Simulation summary

Compound	Symmetry	System	Method	Remark	Result	measured
chalcopyrite LiInSe2	-	-	PET-OMat-S (machine-learned potential)	-	B_0 31 GPa	-
MoSeTe	P-6m2, hexagonal	-1.5% biaxial strain parallel to (0001)	PBE+D3(BJ)	-	frequency of the lowest Γ-point optical mode (negative values denote imaginary frequencies) 32.24 1/cm	-
SnGeO4	R-3m, rhombohedral	-	rigid-ion Morse (force field)	-	mean atomic volume 24.7 Å³ per atom	-
β-Ga2O3	-	-	GGA-PBE	doubtful: it includes the strain energy of another functional's geometry	E_f -1.76 eV atom⁻¹	formation enthalpy = -1089.1 kJ/mol (monoclinic, 298 K)
rock-salt YBi	Fm-3m, cubic	-	GGA-PBEsol	-	mean atomic volume 30.3 Å³ per atom	-
InAl2P2As	Imm2, orthorhombic	-	GGA-PBEsol	-	E_f -0.40 eV atom⁻¹	-
TiZr2Al	R-3m, rhombohedral	uniaxial [11-20] strain of +0.8%	EAM (force field)	-	mean atomic volume 20.5 Å³ per atom	-
HfZrSe4	P4/nbm, tetragonal	-	LDA	doubtful: the gap is so narrow that the bands may be inverted	CBM effective mass 0.52 m₀	-
HfSn3O8	Pmmm, orthorhombic	+3% biaxial strain parallel to (010)	GGA-PBEsol	-	strain energy per atom 31.84 meV per atom; mean biaxial stress (tension positive) 13.33 GPa	-
Ba	Im-3m, cubic	-	LDA	-	mean atomic volume 50.5 Å³ per atom	volume = 62.50 Å³/atom (5 K, diffraction)
Ca2NF	P-3m1	-	GGA-PBEsol	-	E_f -1.99 eV atom⁻¹	-
Sn4ZnS5	I4/mmm, tetragonal	-	BLYP	-	CBM effective mass 0.32 m₀	-
rock-salt ScN	Fm-3m, cubic	-	revPBE	doubtful: so small a gap may close between the k-points	calculated VBM–CBM gap 0.07 eV	band gap = 0.9 eV
Ca2ZnN2	I4/mmm	-	GGA-PBE	-	mean atomic volume 16.3 Å³ per atom	volume = 16.26 Å³/atom (diffraction)
γ-CuBr	F-43m, cubic	-	GGA-PBEsol	-	calculated E_g (direct) 0.421 eV	band gap = 2.94 eV (298 K)
Ga5AlP6	C222, orthorhombic	+2.4% biaxial strain parallel to (001)	GGA-PBEsol	without LO-TO splitting	highest-frequency Γ mode without LO–TO splitting 429 1/cm	-
BaSrZrTiO6	F-43m, cubic	-	GGA-PBE	-	mean atomic volume 13.7 Å³ per atom	-
Zn2GaAl3O8	Cm, monoclinic	+0.75% biaxial strain parallel to (001)	GGA-PBE	-	strain energy per atom 0.769 meV per atom; mean biaxial stress (tension positive) 1.767 GPa	-
BaK2S2	P-3m1, trigonal	-	GGA-PBEsol	doubtful	hole eff. mass (directional harmonic avg.) 2.461 m₀; shear sound speed (polycrystalline) 2.185 km/s; elastic Debye temperature θ_D 229.3 K	-
L12 YAl3	-	-	PET-OMat-S (machine-learned potential)	-	isotropic shear modulus μ (Hill approximation) 55.32 GPa; polycrystalline Young's modulus (Hill) 132.1 GPa; C11 146.2 GPa; C12 34.69 GPa; C44 55.01 GPa; Voigt-Reuss-Hill Poisson ratio ν_VRH 0.194	-
HfMoAs2O2	C2/m, monoclinic	-	r²SCAN	-	electronic density of states near the Fermi level (within about 0.4 eV) 0.266 states/eV per atom	-
LiFeNbO4	Imma, orthorhombic	spin-paired calculation	GGA-PBE	-	unit-cell edge length a 6.053 Å; cell length b 6.158 Å; lattice parameter c 7.798 Å; theoretical density 5.020 g/cm³; mean NN distance 1.965 Å	-
HfSi2	Fm-3m, cubic	-	PET-MAD-S 1.6 (machine-learned potential)	-	E_f 0.27 eV atom⁻¹	-
Ga2S2Te	I4/mmm, tetragonal	lattice fixed to that of In2S2Te	WC	-	electronic density of states near the Fermi level (within about 0.2 eV) 0.928 states/eV per atom	-